InScZnO4 (R3m) (-1% biaxial strain parallel to (0001)) was studied in PET-OMAD-S (machine-learned potential), where its volume per atom equals 12.4 A^3/atom. magnesium molybdate (MgMoO4) (I41/a) was studied in PET-MAD-S 1.6 (machine-learned potential), where its volume per atom equals 10.9 A^3/atom. Experimentally, MgMoO4 (C2/m) has a volume of 13.23 Å³/atom (293 K, diffraction). Within MACE-MPA-0 (machine-learned potential), ScHfIrCo (F-43m) (+2% biaxial strain parallel to (110)) is found to have a volume per atom of 16.8 A^3/atom. MgLa2Zn3 (P4/mmm) was studied in PBEsol, where its volume per atom equals 22.3 A^3/atom. Within HSE06, UNiSn2 (P4/nmm) (remark: not the ground state) is found to have a magnetic moment per atom of 0.54 μ_B/atom. Within rMS-RPBEl, BaRa2Sc3Si3H3 (R3) is found to have a volume per atom of 25.9 A^3/atom. Sr2HfSnS6 (P4mm) was studied in SevenNet-0 (machine-learned potential) (remark: without LO-TO splitting), where its highest optical phonon frequency at Γ equals 370 cm-1. Within PBEsol+SOC, CoAu5 (P4/mmm) is found to have a calculated band gap of 0.00 eV.